As3P (P-1) | rVV10 | E_form 0.0 eV per atom
BAl4As4Sb (No. 119), applied [100]–[001] shear of +4.5% | PBEsol (remark: without LO-TO splitting) | highest optical phonon frequency at Γ 554 1/cm
Ag3Si (P63/mmc) | LDA | mean density of states in a window of roughly ±0.2 eV centred on EF 0.280 states/eV per atom
Cu3Sc3SeS5 (No. 157) | r²SCAN (remark: without LO-TO splitting) | highest optical phonon frequency at Γ 409 1/cm
K2LiScI2Br4 (No. 87), (110) plane strained biaxially by +1.5%, remaining dimensions unchanged | r²SCAN | computed band gap Eg 3.2 eV
Na2Sb2STe2Se (No. 1) | HSE06 | E_form -0.6 eV per atom
Cd3SSeTe (No. 44) | HSE06 | computed lowest direct bandgap 1.401 eV
RhAuAg4 (No. 47) | PBEsol | net spin moment 0.1 μB/atom
InS (indium monosulfide) (No. 160) | r2SCAN+D4 | atomic volume 27 Å³/atom; vs observed: InS (Pnnm): volume = 23.29 Å³/atom (diffraction)
Cs2PuBr6 (P-3m1) | HISS | atomic volume 39 Å³/atom
InAsS3 (No. 36) | rVV10 (remark: without LO-TO splitting) | highest optical phonon frequency at Γ 318 1/cm
Pb5SnS2Te4 (No. 6), -1.2% equibiaxial strain in (100) | PBEsol (remark: without LO-TO splitting) | highest optical phonon frequency at Γ 181 1/cm
CdHgZnS3 (No. 8) | PBEsol | direction-averaged hole mass mh (harmonic mean) 0.222 m₀ | VRH shear modulus G 21.28 GPa | Hill-averaged Young's modulus 57.64 GPa | Hill-averaged Poisson ratio 0.354 | longitudinal acoustic velocity (polycrystalline average) 4.056 km/s
BeCN2 (No. 122) | r²SCAN | lattice constant a 7.722 Å | length of lattice vector c 5.053 Å | mass density 2.162 g/cm³ | ⟨dNN⟩ 1.345 Å | avg. distance from C to its 2 NNs 1.219 Å
Mo2Si3C5 (No. 160) | r2SCAN+SOC | mean density of states in a window of roughly ±0.2 eV centred on EF 0.358 states/eV per atom
La6Al2NO (Fm-3m) | PET-OMAD-S (machine-learned potential) | atomic volume 26 Å³/atom
CsRhF6 (No. 148) | r²SCAN | atomic volume 17 Å³/atom
H5NBr2 (No. 44) | HSE06+D3 | lowest Γ-point phonon frequency excluding acoustic modes (imaginary reported as negative) 61.13 1/cm
TlInS (No. 63), lattice fixed to that of KInS | HSE06 | mean density of states in a window of roughly ±0.2 eV centred on EF 0.088 states/eV per atom
MoCo2B2 (No. 139) | PET-OMat-S (machine-learned potential) | atomic volume 9 Å³/atom
Mg2Pb4TeSSe4 (No. 12) | r2SCAN+rVV10 | atomic volume 27 Å³/atom
ScGa2Al2N5 (No. 160), +1% equibiaxial strain in (0001) | PET-OMat-S (machine-learned potential) | lowest Γ-point phonon frequency excluding acoustic modes (imaginary reported as negative) 76.08 1/cm
LiC2O2 (No. 12) | PBEsol | lowest Γ-point phonon frequency excluding acoustic modes (imaginary reported as negative) 86.49 1/cm
Yb6LuScO2 (No. 225) | MACE-MPA-0 (machine-learned potential) | compression modulus 44 GPa
ZrAu4 (No. 87), lattice fixed to that of TiAu4 | PBEsol (remark: without LO-TO splitting) | highest optical phonon frequency at Γ 202 1/cm
K2YBiS4 (P2/m), +1.5% uniaxial strain along [100] | PET-OMAD-S (machine-learned potential) (remark: without LO-TO splitting) | highest optical phonon frequency at Γ 259 1/cm
trigonal BaSi2 (P-3m1), +1.8% shear strain between [0001] and [1-100] | PET-MAD-S 1.6 (machine-learned potential) | lowest Γ-point phonon frequency excluding acoustic modes (imaginary reported as negative) 128.1 1/cm
Hf3MoRu2 (P4/mmm) | PET-OMAD-S (machine-learned potential) | elastic stiffness constant C44 60.12 GPa | Hill-averaged Poisson ratio 0.318 | longitudinal acoustic velocity (polycrystalline average) 4.496 km/s | vt (polycrystal) 2.321 km/s | Debye characteristic temperature from elastic data 301.4 K
In3Ga3Sb2P4 (Cm), -1.6% biaxial strain in the (001) plane | PBEsol (remark: without LO-TO splitting) | highest optical phonon frequency at Γ 348 1/cm
AuCuCoSn (P3m1), at 5 GPa | r²SCAN | computed band gap Eg 0.0 eV
Sn3S4Se2 (No. 12), uniaxially strained by -3% along [010] | PET-MAD-S 1.6+D3(BJ) (machine-learned potential) | atomic volume 24 Å³/atom
BeZnGeSiAs4 (No. 82) | HSE06 | compression modulus 77 GPa